Benchmark for Re3Se4Cl (P-1)

Band gap: calculated: DFT-PBE 1.24 eV; r²SCAN+rVV10 1.29 eV; DFT (LDA) 0.89 eV; optB88-vdW 1.03 eV; DFT-HSE06 1.71 eV; DD-r²SCANH with spin-orbit coupling 1.69 eV; HSE06@PBE 1.62 eV; PBE+D3(BJ) 0.94 eV | expt.: 1.58 eV (scanning tunnelling spectroscopy)